At the r2SCAN0 level, strontium dinitrate (space group Pa-3, #205) shows a cell volume per atom of 13 Å3/atom. As measured, Sr(NO3)2 (Pa-3) has a volume of 13.23 Å³/atom (diffraction). According to r2SCANh, Ba2V4Te3O18 (space group C2/c, #15) has a computed minimum direct band gap of 4.07 eV. At the DFT (PBE) level, CuSO4·5H2O (space group P-1) shows a formation energy per atom of -1.0 eV per atom. In experiments on it, the formation enthalpy is -2279.6 kJ/mol for CuSO4(H2O)5 (chalcanthite, 298.15 K). According to DFT-LDA, rock salt scandium mononitride (space group Fm-3m, #225) has a cell volume per atom of 11 Å3/atom. As measured, it has a volume of 10.94 Å³/atom (diffraction).